Simulation summary

VTl2F4 (space group I4/mmm) (+1.6% biaxial strain parallel to (001)) was studied in hybrid DFT (HSE06), where its volume equals 18.0 Å³/atom.
Within MACE-MPA-0+D3(BJ) (machine-learned potential), BaSrLu2Se6 (space group Cm) is found to have a volume of 29.8 Å³/atom.
Within DFT (PBEsol), CsRb2ScP2O8 (space group P-3m1) is found to have a volume of 15.3 Å³/atom.
Within PET-OMat-S (machine-learned potential), RuCo2Ga (space group Fm-3m) is found to have a volume of 12.6 Å³/atom.
InSbSe3 (space group Cmc21) (+3% strain applied along the [100] axis) was studied in r2SCAN+D3(BJ), where its volume equals 26.8 Å³/atom.
Within r2SCAN+D3(BJ)-ATM, Na2YBiTeSe3 (space group Pm) is found to have a volume of 27.3 Å³/atom.
Experiment gives unstrained SiO2 (P41212) a volume of 14.40 Å³/atom (338 K, diffraction). Within hybrid DFT (HSE06), α-cristobalite silica (space group P41212) (+2% strain applied along the [001] axis) is found to have a volume of 15.5 Å³/atom.
Within N12, MgGaAlSeS2Te (space group P1) is found to have a volume of 24.9 Å³/atom.
Within DFT (LDA), ZnHfO3 (space group R3c) is found to have a volume of 11.1 Å³/atom.
In experiments on VF3 (R-3c), the volume is 12.95 Å³/atom (diffraction). Within r2SCAN+rVV10, VF3 (vanadium(III) fluoride) (space group Pm-3m) is found to have a volume of 14.1 Å³/atom.
MgHgZnCdTe4 (space group Cm) was studied in DFT (LDA), where its volume equals 30.9 Å³/atom.
Sr2Zn3Al5 (space group P-4m2) was studied in GAM, where its volume equals 20.3 Å³/atom.
RuNiZnGa (space group F-43m) was studied in PET-OMat-S (machine-learned potential), where its volume equals 13.1 Å³/atom.
Within DFT (r2SCAN), LaPdCuZn (space group R3m) is found to have a volume of 20.0 Å³/atom.
BAl2N3 (space group Cc) was studied in DFT (PBEsol), where its volume equals 8.8 Å³/atom.
Within HSE06+D3(BJ), B2S2Te9 (space group C2) is found to have a volume of 26.8 Å³/atom.